Zn2AsBr (space group R3m), +2.25% uniaxial strain along [11-20], other dimensions held; PET-OMAD-S (machine-learned potential) (remark: without LO-TO splitting); highest phonon wavenumber at q = 0 (without LO–TO splitting): 261 1/cm
ordered GeSe$_{0.5}$Te$_{0.5}$ (space group R$\bar{3}$m); GGA-PBE; unit-cell parameter a: 4.131 angstrom; lattice constant c: 20.18 angstrom; density ρ: 5.875 g cm⁻³; average nearest-neighbor distance: 2.889 angstrom
Cs2Te3 (space group Cmc21); PBE+D3(BJ); average electron effective mass: 0.45 mₑ
Cu$_3$Ag$_2$ (space group R$\bar{3}$m); SevenNet-l3i5 (machine-learned potential); bulk modulus B$_0$: 115 GPa
fluorite-type PtSn2 (space group Fm-3m); MACE-MPA-0 (machine-learned potential); bulk modulus B$_0$: 84 GPa
ordered Hg$_{0.5}$Zn$_{0.5}$Se (space group P3m1); GGA-PBEsol; average volume per atom: 25.6 A^3/atom
PbSe (space group Cmcm); r²SCAN; average electron effective mass: 0.15 mₑ; vs experiment: PbSe (Fm-3m): electron mass = 0.3 m_e (average weighted mass)
Zn$_5$PbS$_6$ (space group P3m1); GGA-PBE; ΔE$_f$: -0.71 eV per atom
Pb$_2$InN (space group P6$_3$/mmc); GGA-PBE; DOS within ~0.2 eV of E$_F$: 0.451 states/eV per atom
WNiS$_3$Se (space group P3m1), at p = 3 GPa; rev-vdW-DF2; DOS within ~0.2 eV of E$_F$: 0.423 states/eV per atom
Ga5Al3N8 (space group Cm); HSE06@PBE; calculated band gap: 3.99 eV
ordered Na$_{0.5}$Li$_{0.5}$S (space group P3m1), +0.5% (0001) biaxial strain; GGA-PBEsol; unit-cell parameter a: 4.242 angstrom; lattice constant c: 9.822 angstrom; density ρ: 2.041 g cm⁻³; average nearest-neighbor distance: 2.448 angstrom; minimum distance from Na to its nearest neighbors: 2.677 angstrom; maximum first-shell bond length around sodium: 2.870 angstrom
ZrTiO4 (space group Cmmm), -0.75% uniaxial strain along [001]; rigid-ion Morse (force field); lowest zone-center optical phonon frequency (negative if imaginary): 178.7 1/cm
chalcopyrite CdSiAs$_2$, +4.5% (001) biaxial strain; r²SCAN; calculated minimum direct band gap: 0.663 eV; vs experiment: unstrained CdSiAs2 (chalcopyrite, I-42d): band gap = 1.55 eV
Ga$_3$In$_2$P$_2$As$_3$ (space group Cm), +1.5% (010) biaxial strain; HSE06@PBE; calculated band gap: 0.93 eV
Al6P2As3Sb (space group Cm), +1.6% uniaxial strain along [001]; PBE+D3(BJ) (remark: doubtful); average electron effective mass: 0.16 mₑ
NbP2 (space group I4/mmm), on the lattice of NbAs2; vdW-DF; DOS within ~0.2 eV of E$_F$: 0.631 states/eV per atom; average band velocity magnitude at E$_F$: 6.255 10⁵ m/s
ordered In$_{0.5}$Al$_{0.5}$Sb (space group P$\bar{4}$m2), biaxially strained by +2% in the (110) plane, cell otherwise fixed; GGA-PBEsol; average nearest-neighbor distance: 2.753 angstrom; minimum distance from In to its nearest neighbors: 2.841 angstrom; maximum first-shell bond length around indium: 2.841 angstrom
antifluorite Rb$_2$S, at p = 1 GPa; PBE+D3(BJ); static dielectric constant κ: 5.7
rock-salt InP (space group Fm$\bar{3}$m); GGA-PBEsol (remark: without LO-TO splitting); highest phonon wavenumber at q = 0 (without LO–TO splitting): 174 1/cm; vs experiment: InP (zinc blende, F-43m): highest zone-centre phonon = 302 cm⁻¹ (confocal micro-Raman)
HfTi$_2$CN$_2$ (space group Immm); BLYP; DOS within ~0.4 eV of E$_F$: 0.334 states/eV per atom
ZnSnO$_2$ (space group P4mm); PBE+D3(BJ) (remark: without LO-TO splitting); highest phonon wavenumber at q = 0 (without LO–TO splitting): 518 1/cm
AuPd (space group R$\bar{3}$m), biaxially strained by +3.6% in the (10$\bar{1}$0) plane, cell otherwise fixed; GGA-PBEsol; average nearest-neighbor distance: 2.846 angstrom; minimum distance from Pd to its nearest neighbors: 2.846 angstrom; maximum first-shell bond length around palladium: 2.922 angstrom
Al$_4$Cu$_2$NiAg (space group Pmmm), +1.5% (001) biaxial strain; GGA-PBE; maximum first-shell bond length around silver: 3.086 angstrom; strain component in the direction normal to (001): -2.046 %